Calculated properties

crystal, symmetry, case, observed, functional, result
HgI2, P63/mmc, -, -, r2SCAN, calculated EP at the smallest direct gap 0.31 eV; calculated energy of the absorption threshold above the fundamental gap 0.16 eV
CeTa₃Se₆, P6₃22, -, -, HSE06, calculated energy gap 0.89 eV
KNi₂CoO₆, P1, -, -, r2SCAN+U, "maximum local magnetic moment 0.99 μ_B; saturation magnetization 0.00 T; lowest energy among non-FM spin configurations, referenced to FM -16 meV per magnetic atom"
Ba4Bi2O, I4/mmm, -, -, r2SCAN+rVV10, calculated energy gap 0.85 eV
Mg₂Al₂C₂S, R3̄m, -, -, HSE06+D3, calculated minimum direct energy gap 3.70 eV; density ρ 3.03 g/cm^3; ΔE vs. competing phases 34 meV atom⁻¹
MnCoB₂, Pmc2₁, -, -, r2SCAN, E_f -0.31 eV atom⁻¹
ZrRu₂, P6₃/mmc, (101̄2)-oriented surface, -, r2SCAN, surface energy γ 2.52 J m⁻²
AgCu₃V₄O₁₂, R3, -, "AgCu3V4O12 (Im-3): volume 9.64 Å³/atom (300 K, diffraction)", r2SCAN+U, mean atomic volume 9.7 Å³/atom
Ti5O9, C2/m, spin-orbit: if heavy, -, anisotropic Eliashberg theory in r2SCAN, "superconducting transition temperature from anisotropic Eliashberg theory in r2SCAN, including any correction for spin-orbit coupling 4.4 K"
Y₂Ti₃O₉, Pnma, -, -, "HSE06, with a core hole and no reference", average O 1s core-electron binding energy (CEBE) computed with a core hole in HSE06 526.24 eV
BiMg₂SbO₆, R3, -, -, r2SCAN, density ρ 6.61 g/cm^3; ΔE vs. competing phases 40 meV atom⁻¹; cohesive energy (E_coh) 4.59 eV atom⁻¹
LiAgTiO3, C2/c, -, -, HSE06, high-frequency dielectric constant 5.46; frequency of the lowest-lying optic mode at the zone centre -236 cm-1; ω_max(Γ) with LO–TO splitting 704 cm-1
beta-PdZn, P4/mmm, -, -, r2SCAN, E_f -0.60 eV atom⁻¹
CsKPdC₂, C2/m, -, -, r2SCAN, modulus of rigidity 13 GPa; modulus of elasticity 35 GPa
Cs₄CdPdTe₄, Ibam, -, -, r2SCAN+rVV10, E_f -0.93 eV atom⁻¹
TaNb5C6, C2/m, -, -, r2SCAN, density ρ 8.84 g/cm^3; ΔE vs. competing phases 9 meV atom⁻¹; cohesive energy (E_coh) 7.78 eV atom⁻¹; density of states at the Fermi level 0.33 per eV per atom